HfTiS₄ (P2/m), +2.25% shear strain between [010] and [001] by rev-vdW-DF2 (remark: without LO-TO splitting) -> highest Γ-point phonon frequency 347 cm-1
TlInS₂-II, +2.25% shear strain between [0001] and [11-20] by LDA (remark: without LO-TO splitting) -> highest Γ-point phonon frequency 276 cm-1
cubic perovskite SnHfO₃, at 12 GPa by PBEsol (remark: without LO-TO splitting) -> highest Γ-point phonon frequency 681 cm-1
hcp Cu (P6₃/mmc) by EAM (force field) (remark: without LO-TO splitting) -> highest Γ-point phonon frequency 260 cm-1
BaSnZr2O6 (Pmm2) by PBEsol (remark: without LO-TO splitting) -> highest Γ-point phonon frequency 697 cm-1
In₄P₂AsSb (Pm) by PET-OMat-S+D3(BJ) (machine-learned potential) (remark: without LO-TO splitting) -> highest Γ-point phonon frequency 297 cm-1
3C-SiC (F-43m), +1.5% biaxial strain in the (001) plane by PBEsol (remark: without LO-TO splitting) -> highest Γ-point phonon frequency 770 cm-1; vs measured: unstrained SiC (3C (zinc blende), F-43m): highest zone-centre phonon 797.5 cm⁻¹ (292 K, FTIR reflectance)
GeNiSi (F-43m), on the lattice of CoNiSi by PBEsol (remark: without LO-TO splitting) -> highest Γ-point phonon frequency 358 cm-1
In₂GaP₃ (Imm2) by PET-MAD-S 1.6 (machine-learned potential) (remark: without LO-TO splitting) -> highest Γ-point phonon frequency 358 cm-1
HfTa₃C₄ (C2/m) by PET-OMat-S (machine-learned potential) (remark: without LO-TO splitting) -> highest Γ-point phonon frequency 678 cm-1
TiSi2O6 (C2), -0.75% biaxial strain in the (001) plane by PET-MAD-S 1.6 (machine-learned potential) (remark: without LO-TO splitting) -> highest Γ-point phonon frequency 1058 cm-1
Cd₃In (Pm-3m) by MACE-MPA-0 (machine-learned potential) (remark: without LO-TO splitting) -> highest Γ-point phonon frequency 110 cm-1
Sr2CdFeO4 (I4/mmm) by PBEsol (remark: without LO-TO splitting) -> highest Γ-point phonon frequency 526 cm-1
NaHS (P21/m), +1.8% shear strain between [001] and [010] by PBEsol (remark: without LO-TO splitting) -> highest Γ-point phonon frequency 2499 cm-1
YLuAl2O6 (P-3m1) by MACE-MPA-0 (machine-learned potential) (remark: without LO-TO splitting) -> highest Γ-point phonon frequency 824 cm-1
RuNi (P4/mmm) by PBEsol (remark: without LO-TO splitting) -> highest Γ-point phonon frequency 242 cm-1
NaTl-type LiZn (Fd-3m) by PBEsol (remark: without LO-TO splitting) -> highest Γ-point phonon frequency 419 cm-1
Y₂ScGaN₄ (P4mm) by r2SCAN (remark: without LO-TO splitting) -> highest Γ-point phonon frequency 766 cm-1
IrRhAl₂ (P4/mmm), -1% biaxial strain in the (001) plane by PET-OMat-S (machine-learned potential) (remark: without LO-TO splitting) -> highest Γ-point phonon frequency 415 cm-1
Li2TaNbO6 (R-3) by PBEsol (remark: without LO-TO splitting) -> highest Γ-point phonon frequency 890 cm-1
ω-Ti, -1.6% biaxial strain in the (11-20) plane by GFN1-xTB (tight binding) (remark: without LO-TO splitting) -> highest Γ-point phonon frequency 289 cm-1
LiAlHf₂O₆ (Pmm2) by SevenNet-l3i5 (machine-learned potential) (remark: without LO-TO splitting) -> highest Γ-point phonon frequency 819 cm-1
YPaO₄ (I4₁/amd), +4.5% biaxial strain in the (001) plane, other dimensions held by r2SCAN (remark: without LO-TO splitting) -> highest Γ-point phonon frequency 612 cm-1
CoPtNi2 (P4mm) by EAM (force field) (remark: without LO-TO splitting) -> highest Γ-point phonon frequency 295 cm-1